Computed values

Formula & Space group & Case & observed & Functional & Remark & Calculated band-gap energy [eV] \\
\hline
cubic O4Ru & - & - & - & hybrid DFT (HSE06) & - & 3.56 \\
C2H6O2Se & C2/c, No. 15 & - & - & hybrid DFT (HSE06) & - & 4.58 \\
praseodymium manganese silicide (PrMnSi) & P4/nmm, No. 129 & - & - & DFT (r2SCAN) & 4f levels left out & 0.00 \\
nickel vanadium sulfide (Ni7VS16) & R-3, No. 148 & - & - & hybrid DFT (HSE06) & - & 1.92 \\
cubic O3SnSr & - & - & O3SnSr (perovskite, Pnma): optical gap = 4.06 eV & hybrid DFT (HSE06) & - & 3.25 \\
Y4Ir2Pb5 & P2/m & - & - & DFT (r2SCAN) & - & 0.00 \\
scandium oxide (Sc2O3) & R-3c, No. 167 & - & Sc2O3 (Ia-3): band gap = 6.3 eV & an optimally tuned hybrid & - & 6.78 \\
hafnium titanium nitride (Hf5Ti3N) & P63/mcm, No. 193 & spin-unpolarized & - & DFT (r2SCAN) & - & 0.00 \\
La3Au3Bi4 & I-43d & - & - & HSEsol & - & 0.81 \\
magnesium zinc sulfide (MgZnS2) & I-42d, No. 122 & - & - & hybrid DFT (HSE06) & - & 3.94 \\
Cd3Se4TeZn2 & Imm2, No. 44 & - & - & DD-r2SCANH with spin-orbit coupling & - & 1.55 \\
CaO6RuSrY & Pc, No. 7 & - & - & DFT (r2SCAN) & - & 1.51 \\